Calculated properties

ordered Sr0.5Ca0.5MnBiH (Pmma, No. 51) | hybrid DFT (HSE06) | largest atomic magnetic moment 4.44 μ_B | magnetisation μ0M 0.00 T
cobalt titanium tantalum oxide CoTiTa2O8 (Cmmm, No. 65) | r2SCAN+U | largest atomic magnetic moment 2.61 μ_B | magnetisation μ0M 0.00 T | energy of the lowest non-ferromagnetic order relative to the ferromagnetic state -4 meV per magnetic atom
NbMg3N3F (Pmmm, No. 47) | DFT (r2SCAN) | largest atomic magnetic moment 0.23 μ_B | magnetisation μ0M 0.00 T | magnitude of the spin polarization at the Fermi level 0.00 % | energy of the lowest non-ferromagnetic order relative to the ferromagnetic state -6 meV per magnetic atom
Ni2ZnSeO6 (R-3, No. 148) | r2SCAN+U | largest atomic magnetic moment 1.66 μ_B | magnetisation μ0M 0.00 T | energy of the lowest non-ferromagnetic order relative to the ferromagnetic state -3.1 meV per magnetic atom
silver scandium vanadium telluride AgScV2Te4 (Pmna, No. 53) | DFT (r2SCAN) | largest atomic magnetic moment 2.56 μ_B | magnetisation μ0M 0.00 T | energy of the lowest non-ferromagnetic order relative to the ferromagnetic state -110 meV per magnetic atom
intermetallic Sc3Pd (Cmcm, No. 63) | DFT (r2SCAN) (remark: the magnetic order is undecided) | largest atomic magnetic moment 0.30 μ_B | magnetisation μ0M 0.21 T | magnitude of the spin polarization at the Fermi level 32 % | energy of the lowest non-ferromagnetic order relative to the ferromagnetic state 3.7 meV per magnetic atom
zinc manganese oxide Zn3MnO4 (P-43m, No. 215) | r2SCAN+U | largest atomic magnetic moment 4.03 μ_B | magnetisation μ0M 0.00 T | energy of the lowest non-ferromagnetic order relative to the ferromagnetic state -3 meV per magnetic atom
AlB2-type uranium diboride | DFT (r2SCAN) (remark: the magnetic order is undecided) | largest atomic magnetic moment 1.02 μ_B | magnetisation μ0M 0.42 T | magnitude of the spin polarization at the Fermi level 20 % | energy of the lowest non-ferromagnetic order relative to the ferromagnetic state 2 meV per magnetic atom
barium manganese oxide Ba6Mn5O15 (R32, No. 155) | r2SCAN+U | largest atomic magnetic moment 4.18 μ_B | magnetisation μ0M 0.00 T | energy of the lowest non-ferromagnetic order relative to the ferromagnetic state -67 meV per magnetic atom
MnCu5AgBe3 (P4mm) | DFT (r2SCAN) (remark: the magnetic order is undecided) | largest atomic magnetic moment 2.57 μ_B | magnetisation μ0M 0.00 T | magnitude of the spin polarization at the Fermi level 0.00 % | energy of the lowest non-ferromagnetic order relative to the ferromagnetic state -3.7 meV per magnetic atom
NiPS3 (C2/m) | r2SCAN+rVV10 | largest atomic magnetic moment 1.39 μ_B | magnetisation μ0M 0.00 T | energy of the lowest non-ferromagnetic order relative to the ferromagnetic state -54 meV per magnetic atom [experimental value: ordered moment = 1.05 μB (monoclinic layered honeycomb, for Ni, quoted from earlier experiment)]
Sc2VRu3 (P63/mmc) | DFT (r2SCAN) (remark: the magnetic order is undecided) | largest atomic magnetic moment 0.18 μ_B | magnetisation μ0M 0.00 T | magnitude of the spin polarization at the Fermi level 0.00 % | energy of the lowest non-ferromagnetic order relative to the ferromagnetic state -1 meV per magnetic atom
2H-vanadium(IV) telluride | r2SCAN+rVV10 | largest atomic magnetic moment 1.22 μ_B | magnetisation μ0M 0.00 T | energy of the lowest non-ferromagnetic order relative to the ferromagnetic state -4 meV per magnetic atom
SnIn3Si4O14 (P2, No. 3) | DFT (r2SCAN) | largest atomic magnetic moment 0.16 μ_B | magnetisation μ0M 0.00 T | energy of the lowest non-ferromagnetic order relative to the ferromagnetic state -9 meV per magnetic atom
intermetallic CoNi3Be5 (P-31m, No. 162) | DFT (r2SCAN) (remark: the magnetic order is undecided) | largest atomic magnetic moment 0.37 μ_B | magnetisation μ0M 0.00 T | magnitude of the spin polarization at the Fermi level 0.00 % | energy of the lowest non-ferromagnetic order relative to the ferromagnetic state -2 meV per magnetic atom
GaFe4GeTe3 (P-3m1, No. 164) | DFT (r2SCAN) (remark: the magnetic order is undecided) | largest atomic magnetic moment 3.03 μ_B | magnetisation μ0M 0.00 T | magnitude of the spin polarization at the Fermi level 0.00 % | energy of the lowest non-ferromagnetic order relative to the ferromagnetic state 0.0 meV per magnetic atom